We ran r²SCAN on CrGa4Ge in C2/m and found that its largest atomic moment is 1.83 μB, its magnetisation is 0.00 T, its size of the spin polarisation at Fermi level is 0.00 % and its lead of parallel spins over the best other order is -11 meV per magnetic atom. We ran r²SCAN+rVV10 on CoMnSe3 in C2/m and found that its largest atomic moment is 3.96 μB, its magnetisation is 0.63 T, its size of the spin polarisation at Fermi level is 97 % and its lead of parallel spins over the best other order is 15 meV per magnetic atom. When Mn5Ir3 in P-4m2 is calculated with r²SCAN, the largest atomic moment is 3.73 μB, the magnetisation is 0.35 T, the size of the spin polarisation at Fermi level is 19 % and the lead of parallel spins over the best other order is -427 meV per magnetic atom. We ran r²SCAN+rVV10 on Cu2(SeO4)F2 in Ccce and found that its largest atomic moment is 0.69 μB, its magnetisation is 0.00 T and its lead of parallel spins over the best other order is -28.1 meV per magnetic atom. We ran r²SCAN on Fe4N3 in P-43m and found that its largest atomic moment is 2.66 μB, its magnetisation is 0.00 T, its size of the spin polarisation at Fermi level is 0.00 % and its lead of parallel spins over the best other order is -169.5 meV per magnetic atom. When Fe2SBr2 in Cmcm is calculated with r²SCAN+rVV10, the largest atomic moment is 3.18 μB, the magnetisation is 0.00 T and the lead of parallel spins over the best other order is -179 meV per magnetic atom. When Cr2NbO6 in P42/mnm is calculated with r²SCAN+U, the largest atomic moment is 2.15 μB, the magnetisation is 0.62 T, the size of the spin polarisation at Fermi level is 100 % and the lead of parallel spins over the best other order is 37 meV per magnetic atom. When TaVGe2 in Pm is calculated with r²SCAN, the largest atomic moment is 1.82 μB, the magnetisation is 0.00 T, the size of the spin polarisation at Fermi level is 0.00 % and the lead of parallel spins over the best other order is -68 meV per magnetic atom. We ran r²SCAN+U on NiInO3 in P2_1/c and found that its largest atomic moment is 1.54 μB, its magnetisation is 0.23 T and its lead of parallel spins over the best other order is 15 meV per magnetic atom. When TiMn3RuP4 in P21/m is calculated with r²SCAN+rVV10, the largest atomic moment is 2.73 μB, the magnetisation is 0.00 T, the size of the spin polarisation at Fermi level is 0.00 % and the lead of parallel spins over the best other order is -69 meV per magnetic atom. We ran r²SCAN on FeCoAg2 in I4/mmm (remark: the magnetic order is undecided) and found that its largest atomic moment is 3.24 μB, its magnetisation is 1.00 T and its size of the spin polarisation at Fermi level is 41 %. When Ni2Sc2Te5 in C2/m is calculated with r²SCAN+rVV10 (remark: the magnetic order is undecided), the largest atomic moment is 0.39 μB, the magnetisation is 0.01 T, the size of the spin polarisation at Fermi level is 1 % and the lead of parallel spins over the best other order is -1 meV per magnetic atom. We ran r²SCAN on CoGaAl in Cmcm and found that its largest atomic moment is 0.63 μB, its magnetisation is 0.00 T, its size of the spin polarisation at Fermi level is 0.00 % and its lead of parallel spins over the best other order is -11 meV per magnetic atom. When Ba4Mo2TcO12 in R-3m is calculated with r²SCAN+U, the largest atomic moment is 1.59 μB, the magnetisation is 0.00 T and the lead of parallel spins over the best other order is -53 meV per magnetic atom. When FeNiPd2As2 in P-4m2 is calculated with r²SCAN, the largest atomic moment is 1.78 μB, the magnetisation is 0.00 T, the size of the spin polarisation at Fermi level is 0.00 % and the lead of parallel spins over the best other order is -64 meV per magnetic atom. When Zr6MnRu3Al2O2 in Imm2 is calculated with r²SCAN, the largest atomic moment is 3.32 μB, the magnetisation is 0.00 T, the size of the spin polarisation at Fermi level is 0.00 % and the lead of parallel spins over the best other order is -19 meV per magnetic atom. When CoWO4(CO2) in Pc is calculated with r²SCAN+U, the largest atomic moment is 2.61 μB, the magnetisation is 0.00 T and the lead of parallel spins over the best other order is -5 meV per magnetic atom. We ran r²SCAN+rVV10 on NbNi3Se5 in P3m1 (remark: the magnetic order is undecided) and found that its largest atomic moment is 1.06 μB, its magnetisation is 0.00 T and its size of the spin polarisation at Fermi level is 0.00 %. When TaFe2As3 in P-6m2 is calculated with r²SCAN+rVV10, the largest atomic moment is 2.89 μB, the magnetisation is 0.00 T, the size of the spin polarisation at Fermi level is 0.00 % and the lead of parallel spins over the best other order is -165.2 meV per magnetic atom. When Sr4NiO5 in R-3m is calculated with r²SCAN+U (remark: the magnetic order is undecided), the largest atomic moment is 1.70 μB, the magnetisation is 0.15 T and the lead of parallel spins over the best other order is 0.0 meV per magnetic atom. When Th5CdGe4 in R3m is calculated with r²SCAN+rVV10 (remark: the magnetic order is undecided), the largest atomic moment is 0.06 μB, the magnetisation is 0.02 T and the size of the spin polarisation at Fermi level is 43 %. We ran r²SCAN+rVV10 on Hf3MoAs6 in P-31m (remark: the magnetic order is undecided) and found that its largest atomic moment is 0.50 μB, its magnetisation is 0.00 T, its size of the spin polarisation at Fermi level is 0.00 % and its lead of parallel spins over the best other order is -3 meV per magnetic atom. We ran r²SCAN on Ba2V3CrAs4 in P4_2/mcm (remark: the magnetic order is undecided) and found that its largest atomic moment is 3.13 μB, its magnetisation is 0.00 T and its size of the spin polarisation at Fermi level is 0.00 %. We ran r²SCAN on Mn2Au in I4/mmm and found that its largest atomic moment is 3.99 μB, its magnetisation is 0.00 T, its size of the spin polarisation at Fermi level is 0.00 % and its lead of parallel spins over the best other order is -394 meV per magnetic atom. When Mn2Au (I4/mmm) is measured, the ordered moment is 4.56 μB (single crystal, for Mn, 295 K, single-crystal neutron diffraction). When ZrVO3 in Pnma is calculated with r²SCAN+U, the largest atomic moment is 2.02 μB, the magnetisation is 0.00 T and the lead of parallel spins over the best other order is -20 meV per magnetic atom. We ran r²SCAN on Mg2ScTi3S8 in R-3m (remark: the magnetic order is undecided) and found that its largest atomic moment is 0.79 μB, its magnetisation is 0.00 T, its size of the spin polarisation at Fermi level is 0.00 % and its lead of parallel spins over the best other order is -2 meV per magnetic atom. We ran r²SCAN+rVV10 on MgCoTe3 in P2_1 (remark: the magnetic order is undecided) and found that its largest atomic moment is 1.25 μB, its magnetisation is 0.09 T, its size of the spin polarisation at Fermi level is 100 % and its lead of parallel spins over the best other order is 0.0 meV per magnetic atom. When CuSO4·3H2O in Cc is calculated with r²SCAN (remark: the magnetic order is undecided), the largest atomic moment is 0.74 μB, the magnetisation is 0.09 T and the lead of parallel spins over the best other order is 0.0 meV per magnetic atom. We ran r²SCAN on Hf4Nb2Fe7 in R-3m and found that its largest atomic moment is 2.55 μB, its magnetisation is 0.72 T, its size of the spin polarisation at Fermi level is 4 % and its lead of parallel spins over the best other order is 12 meV per magnetic atom. When FeWO4Cl in P4/nmm is calculated with r²SCAN+U+rVV10, the largest atomic moment is 3.94 μB, the magnetisation is 0.00 T and the lead of parallel spins over the best other order is -32 meV per magnetic atom. We ran r²SCAN+rVV10 on RuV2O7 in C2/c and found that its largest atomic moment is 0.61 μB, its magnetisation is 0.00 T and its lead of parallel spins over the best other order is -63 meV per magnetic atom. When Ni2FeAlV2O8 in C2/m is calculated with r²SCAN+U, the largest atomic moment is 3.93 μB, the magnetisation is 0.41 T and the lead of parallel spins over the best other order is -83 meV per magnetic atom.